| compound | symmetry | system | theory | remark | result | experimental value |
|---|---|---|---|---|---|---|
| Cd₃HgS₃Te | R3m | - | PET-OMAD-S (machine-learned potential) | - | stiffness matrix element C44 13.00 GPa; ν_VRH 0.368; longitudinal sound velocity vl (polycrystalline) 3.540 km/s; shear sound speed (polycrystalline) 1.619 km/s; Debye temperature ΘD from the average sound velocity 180.9 K | - |
| Mg₂CdZnSe₄ | R3m | - | MS0 | - | reciprocal of the direction-averaged inverse hole effective mass 0.455 m₀ | - |
| ZrTaNbSi6 | P2 | - | BLYP | - | electronic density of states near the Fermi level (within about 0.2 eV) 0.246 states/eV per atom | - |
| RbScSe2 | R-3m | - | DFT-PBEsol | - | cell volume per atom 26.5 Å3/atom | - |
| alpha-PbO | P4/nmm | +1.5% biaxial strain in the (110) plane | DFT (LDA) | - | cell volume per atom 19.9 Å3/atom | unstrained PbO (P4/nmm): volume = 19.88 Å³/atom (300 K, diffraction) |
| Mg₂CdI₆ | C2/m | - | SCAN0 | - | computed Eg (direct) 4.652 eV | - |
| NbMo2Pt | Ama2 | - | PET-MAD-S 1.6 (machine-learned potential) | - | Hill-averaged shear modulus GH 72.86 GPa; Hill-averaged Young's modulus 195.6 GPa; ν_VRH 0.343; longitudinal sound velocity vl (polycrystalline) 4.951 km/s; shear sound speed (polycrystalline) 2.424 km/s; Debye temperature ΘD from the average sound velocity 321.2 K | - |
| AuCu | I4₁/amd | - | DFT-HSE06 | - | electronic density of states near the Fermi level (within about 0.2 eV) 0.224 states/eV per atom; mean Fermi speed 14.00 10⁵ m/s | - |
| Ba₂IrBiO₆ | P-1 | - | SevenNet-l3i5 (machine-learned potential) | without LO-TO splitting | highest optical phonon frequency at Γ 655 cm^-1 | - |
| Cu₃As₂O₈ | P-1 | - | vdW-DF-cx | not the ground state | electronic density of states near the Fermi level (within about 0.4 eV) 0.346 states/eV per atom; spin polarization ratio near the Fermi energy -1.72 %; maximum site-projected spin moment 0.500 Bohr magnetons | - |
| Ga₂STe₂ | Cm | - | DFT-r2SCAN | - | cell volume per atom 29.3 Å3/atom | - |
| CaMg₂H₆ | P4/mmm | on the lattice of SrMg2H6 | PET-OMAD-S (machine-learned potential) | without LO-TO splitting | highest optical phonon frequency at Γ 1535 cm^-1 | - |